## K3CsF4 (Pm-3m, No. 221)
PBE+D3(BJ) results
average volume per atom: 22.0 Å^3/atom

## SnSi7 (P-43m)
PBEsol results
polycrystalline longitudinal sound velocity: 7.109 km/s
transverse wave speed cT in a polycrystalline solid: 4.142 km/s
Debye temperature derived from elastic moduli: 491.2 K

## ZrSiC2 (P3m1, No. 156), biaxially strained by -1.5% in the (0001) plane
r2SCAN results
unit-cell edge length a: 3.327 angstrom
cell parameter along the c axis: 5.487 angstrom
density: 4.524 g/cm³
average nearest-neighbor distance: 1.949 angstrom
shortest Si–X distance (X in the first shell): 1.856 angstrom
first-shell Si bond distance (max.): 1.991 angstrom

## calcite CaCO3 (R-3c, No. 167)
PBEsol results
C33: 86.52 GPa
C44: 34.42 GPa
Poisson's ratio (Voigt–Reuss–Hill average): 0.324
polycrystalline longitudinal sound velocity: 6.740 km/s
transverse wave speed cT in a polycrystalline solid: 3.440 km/s
Debye temperature derived from elastic moduli: 499.2 K
measured: C33 = 85.31 GPa (calcite, single crystal, 298 K), C44 = 32.69 GPa (calcite, single crystal, 300 K), Poisson's ratio = 0.32 (calcite), longitudinal speed of sound = 6.41 km/s (calcite), transverse speed of sound = 3.5 km/s (calcite), Debye temperature = 498.6 K (calcite, single crystal, 298 K, from elastic constants, Hill average from single-crystal elastic constants, ultrasonic pulse)

## Ni4LuY3Sb4 (P-43m, No. 215)
PBE0 results
calculated Eg: 1.18 eV

## rhombohedral NaN3, ε_[0001] = +1%, uniaxial
LDA results
effective mass of electrons: 1.36 m₀

## pyrite-type RuSe2, under 4.5 GPa pressure
PET-OMAD-S (machine-learned potential) results
average volume per atom: 16.7 Å^3/atom
measured: RuSe2 (Pa-3) at ambient pressure: volume = 17.42 Å³/atom (diffraction)

## NaInO2 (R-3m), +2.4% biaxial strain in the (0001) plane
PBEsol on HSE06 bands + SOC results
spherically averaged electron mobility μn (300 K): 177.9 cm² V⁻¹ s⁻¹
average in-plane electron mobility at 300 K (strain plane): 197.1 cm² V⁻¹ s⁻¹
electron mobility μ⊥ (perpendicular to the strained plane, T = 300 K): 139.4 cm² V⁻¹ s⁻¹

## c-BP, biaxially strained by -2.4% in the (001) plane
PET-OMat-S (machine-learned potential) results
orientation-averaged phonon thermal conductivity at 300 K: 507.8 W/mK
300 K lattice thermal conductivity (LTC) transverse to the c axis: 506.2 W/mK
c-axis lattice thermal conductivity at 300 K: 511.1 W/mK
mean phonon thermal conductivity κph at 300 K, excluding phonon-isotope scattering: 574.4 W/mK
measured: unstrained BP (F-43m): thermal conductivity = 350 W/(m K) (300 K); unstrained BP (zincblende, F-43m): thermal conductivity = 4.6 W/(cm K)

## gamma-VH2 (Fm-3m, No. 225), -1.5% biaxial (001) strain at constant perpendicular cell length
PBEsol results
basal-plane ρe-ph at 300 K: 11.44 μΩ·cm
c-axis electron-phonon resistivity at 300 K: 10.49 μΩ·cm
e-ph coupling constant: 0.304
electron MFP at 300 K: 6.369 nm

## RbS3Cl (R3m)
r2SCAN results
density: 2.327 g/cm³
average nearest-neighbor distance: 2.487 angstrom
unit-cell edge length a: 7.334 angstrom
cell parameter along the c axis: 9.977 angstrom
average distance from the S site to the atoms in its nearest-neighbour shell: 2.095 angstrom

## normal spinel Al2MgO4
HSE06@PBE results
calculated Eg: 7.08 eV

## AuLaGe (P63mc, No. 186)
PBEsol results
density: 9.841 g/cm³
average nearest-neighbor distance: 2.780 angstrom
unit-cell edge length a: 4.477 angstrom
cell parameter along the c axis: 7.941 angstrom
mean La-site bond distance (CN = 14): 3.364 angstrom
measured: a = 4.462, c = 8.161 Å (diffraction)

## rock-salt TaC (Fm-3m), +1% biaxial strain in the (001) plane, other dimensions held
r2SCAN results
remark: without LO-TO splitting
maximum zone-center phonon frequency (no LO-TO splitting): 541 1/cm

## Hg2STe (P3m1)
PBEsol results
average volume per atom: 30.0 Å^3/atom

## B2 IrY (Pm-3m, No. 221)
LDA results
average volume per atom: 18.9 Å^3/atom
measured: volume = 19.65 Å³/atom (diffraction)

## MgGeN2 (I-42d)
PET-OMAD-S+D3(BJ) (machine-learned potential) results
average volume per atom: 11.5 Å^3/atom

## Nb2ZrHfN4 (Cmmm, No. 65)
PBEsol results
E_form: -1.53 eV per atom

## NbTaC2 (P4/mmm, No. 123)
revPBE results
mean density of states in a window of roughly ±0.2 eV centred on EF: 0.329 states/eV per atom
average electron speed at the Fermi level: 8.643 10⁵ m/s

## Al4OsRu (Cmmm, No. 65)
PBEsol results
average volume per atom: 13.7 Å^3/atom

## antifluorite Li2Se
PBE+D3(BJ) results
average volume per atom: 16.9 Å^3/atom
measured: volume = 18.05 Å³/atom (diffraction)

## elpasolite Cs2NaYBr6 (Fm-3m)
TASK results
remark: doubtful
effective mass of electrons: 1.77 m₀

## InP, ε_[001] = +3%, uniaxial
SCAN results
average volume per atom: 25.7 Å^3/atom
measured: unstrained InP (F-43m): volume = 25.41 Å³/atom (diffraction)

## LiBaAs (P-6m2)
LDA results
average volume per atom: 25.5 Å^3/atom